* S1 Se5 Zr3 (Cm): r2SCAN+rVV10 volume per atom 25.3 Å^3/atom
* Al3 Ir4 Sn3 (P2/m): r2SCAN+rVV10 volume per atom 17.4 Å^3/atom
* Sc1 Zn4 Zr5 (P4/mmm): DFT (PBEsol) volume per atom 18.9 Å^3/atom
* Hg1 O2 Sr1 (R-3m): DFT (PBEsol) volume per atom 19.9 Å^3/atom [measured: Hg1 O2 Sr1 (P3221): volume 20.14 Å³/atom (diffraction)]
* In4 Rh1 Sc5 (P4/mmm): DFT (PBEsol) volume per atom 20.6 Å^3/atom
* Hf1 Y2 Zn12 Zr1 (P-6m2): PET-OMat-S (machine-learned potential) volume per atom 17.5 Å^3/atom
* Ni1 P1 Ta1 (Pnma): r2SCAN+rVV10 volume per atom 12.6 Å^3/atom
* MnAl3 (P42/mnm): DFT (PBEsol) volume per atom 15.9 Å^3/atom
* B1 Pd6 Zn2 (Fm-3m): r2SCAN+D3(BJ)-ATM volume per atom 13.9 Å^3/atom
* ordered Ba0.5Sr0.5Ge (Pmc21): PET-MAD-S 1.6 (machine-learned potential) volume per atom 31.0 Å^3/atom
* TiNb2WCo2 (I4mm): DFT (r2SCAN) volume per atom 14.7 Å^3/atom
* Pt1 S6 Sn1 Ti1 (Cm): rVV10 volume per atom 20.9 Å^3/atom
* Cd1 Mg1 O8 Si2 Zn2 (Pm): SevenNet-0+D3(BJ) (machine-learned potential) volume per atom 9.6 Å^3/atom
* MgNiSi (Pnma): MACE-MPA-0 (machine-learned potential) volume per atom 14.3 Å^3/atom
* Zr6AlO (R-3): DFT (PBEsol) volume per atom 19.1 Å^3/atom
* AsP3 (Pm): PET-MAD-S 1.6+D3(BJ) (machine-learned potential) volume per atom 20.9 Å^3/atom
* Ti2Mn3Si (P63/mmc): DFT (PBEsol) volume per atom 12.4 Å^3/atom
* Ge5Se5S (Cm): PET-OMat-S (machine-learned potential) volume per atom 23.5 Å^3/atom
* Au1 Pd8 Sn2 (C2/m): r2SCAN+rVV10 volume per atom 15.9 Å^3/atom
* Al3 Pt1 Ti2 (P63/mmc): DFT (PBEsol) volume per atom 15.4 Å^3/atom
* Sn1 Zr2 (P4/nmm): DFT (PBEsol) volume per atom 22.2 Å^3/atom
* Au3 In2 Ni4 (C2/m): HSEsol volume per atom 14.3 Å^3/atom
* Ga1 In5 P4 Sb2 (Cm): DFT (PBEsol) volume per atom 27.2 Å^3/atom
* Ca1 Rb2 S4 Zn2 (C2/m): DFT (PBEsol) volume per atom 24.3 Å^3/atom
* LaMn2SiN (Cmcm): PET-OMat-S (machine-learned potential) (remark: not the ground state) volume per atom 14.7 Å^3/atom
* Pd2InPb3 (Fmm2): DFT-LDA volume per atom 21.5 Å^3/atom
* Ga1 O7 Sc1 Si2 (C2): DFT (PBEsol) volume per atom 10.9 Å^3/atom
* CoSbP (P21/c): hybrid DFT (HSE06) volume per atom 15.8 Å^3/atom
* Sn1 V1 W1 (I4/mmm): PET-OMat-S (machine-learned potential) volume per atom 18.3 Å^3/atom
* RuCu8 (C2/m): DFT (PBEsol) volume per atom 11.6 Å^3/atom
* In1 Rh2 U2 (P4/mbm): MACE-MPA-0 (machine-learned potential) volume per atom 20.7 Å^3/atom
* Ni7 Pd1 Se8 (P-3m1): DFT (r2SCAN) volume per atom 15.6 Å^3/atom